DFT results

## monoclinic NaOH·3H2O [Cm]
PBE0 results
E_g (PBE0): 6.93 eV

## rhombohedral Li4BiS2Br3 [R-3m]
HSE06 results
theoretical electronic band gap: 2.42 eV

## cubic K3HgCl3 [Pm-3m]
r2SCAN+rVV10 results
mass density: 2.85 g/cm^3
ΔE vs. competing phases: 459 meV/atom
cohesive energy E_c: 2.57 eV atom⁻¹

## orthorhombic Li2BiO2I [Pmm2]
r2SCAN+rVV10 results
volume per atom: 18.8 Å^3/atom

## monoclinic Y2Te4O11 [C2/c]
r2SCAN results
mass density: 5.80 g/cm^3
ΔE vs. competing phases: -12 meV/atom
cohesive energy E_c: 4.85 eV atom⁻¹

## antiperovskite Ca3BiN [Pm-3m]
PBE results
theoretical min. direct gap: 0.40 eV

## tetragonal CuAlSiTe4 [I-4]
r2SCAN+rVV10 results
volume per atom: 28.5 Å^3/atom

## hexagonal LuCuSi [P-6m2]
r2SCAN results
volume per atom: 17.5 Å^3/atom
experimental value: LuCuSi (P63/mmc): volume 17.33 Å³/atom (diffraction)